We ran DFT-PBEsol on Sn4SiGe5 in R3m (at 1 GPa) and found that its mean atomic volume is 26.6 Å³ per atom.
We ran DFT-HSE06 on KMgAuSe2 in P2/c and found that its formation energy per atom is -1.06 eV per atom.
We ran DFT-r2SCAN on Zn2AlBiO6 in R3 (-3% biaxial strain in the (11-20) plane) and found that its unit-cell parameter c is 13.53 angstrom, its ρ is 7.364 g/cm³, its average nearest-neighbor distance is 1.934 angstrom, its shortest Zn nearest-neighbour distance is 1.966 angstrom and its strain perpendicular to the (11-20) plane is 2.410 %.
We ran BEEF-vdW on NiTe in R-3m and found that its average DOS within approximately ±0.2 eV of the Fermi level is 0.763 states/eV per atom and its Fermi-surface average of vF is 4.510 10⁵ m/s.
We ran DFT-r2SCAN on Ca2Au2Ag2Si3Ge in C2 and found that its mean atomic volume is 19.2 Å³ per atom.
When La4S4TeSe in C2/m is calculated with r2SCAN+D4+SOC, the mean atomic volume is 34.5 Å³ per atom.
When HfZrW2Ge2 in I4mm (on the lattice of HfZrV2Ge2) is calculated with DFT-r2SCAN, the average nearest-neighbor distance is 2.672 angstrom and the mean bond length between the W site and its 8 nearest neighbours is 2.661 angstrom.
We ran DFT-PBEsol on Hf2Ru in I4/mmm (on the lattice of Ti2Ru) and found that its product of resistivity and electron mean free path in the ab plane is 6.096 10⁻¹⁶ Ω m² and its ρ × λ parallel to the c axis is 13.96 10⁻¹⁶ Ω m².
We ran mBEEF on CaLa in P4/nmm and found that its mean atomic volume is 40.4 Å³ per atom.
We ran MACE-MPA-0 (machine-learned potential) on Ba2MoCuN in P4/mmm and found that its formation energy per atom is 0.03 eV per atom.
We ran HSEsol on Ta3Nb4 in I4/mmm (+0.75% biaxial strain in the (110) plane) and found that its mean atomic volume is 17.6 Å³ per atom.
We ran MACE-MPA-0 (machine-learned potential) on MgPb2SSe2 in P-3m1 (remark: without LO-TO splitting) and found that its highest Γ-point phonon frequency is 278 1/cm.
We ran DFT-r2SCAN on zinc blende GaAs in F-43m (+3% uniaxial strain along [001]) and found that its mean atomic volume is 23.0 Å³ per atom. Experimentally, unstrained GaAs (F-43m) has a volume of 22.59 Å³/atom (diffraction).
When Sc5Te in P4/mmm is calculated with DFT-PBEsol (remark: doubtful: the average over energy may be far from the value at the Fermi level itself, and can even change the other way), the average DOS within approximately ±0.2 eV of the Fermi level is 1.455 states/eV per atom.
When SrCa5P3At3 in Cm (at 6 GPa) is calculated with DFT-PBEsol, the computed minimum vertical band gap is 1.481 eV.
We ran DFT-PBEsol on MgSc2Ta in Cmmm and found that its mean atomic volume is 21.3 Å³ per atom.